DFT results

## In$_4$NP$_3$ (space group Pmm2)
HSE06 results
mean atomic volume: 23 Å^3/atom

## InRh$_2$Y$_2$ (space group Immm)
r2SCAN results
mean atomic volume: 21 Å^3/atom

## InBiNa$_2$Se$_4$ (space group P2/m)
HSE06 results
mean atomic volume: 26 Å^3/atom

## AlPtHfLi (space group F$\bar{4}$3m)
PET-OMAD-S (machine-learned potential) results
mean atomic volume: 15 Å^3/atom

## Ga$_3$NiZrHf (space group R3m)
r2SCAN results
mean atomic volume: 16 Å^3/atom

## Sn$_2$Si$_3$Ge$_5$ (space group R3m)
r2SCANh results
mean atomic volume: 24 Å^3/atom

## Pb$_2$Ca$_6$NF (space group Fm$\bar{3}$m)
mBEEF results
mean atomic volume: 25 Å^3/atom

## AlB2-type chromium diboride (space group P6/mmm)
r2SCAN results
mean atomic volume: 8 Å^3/atom
lab value: volume 7.82 Å³/atom (diffraction)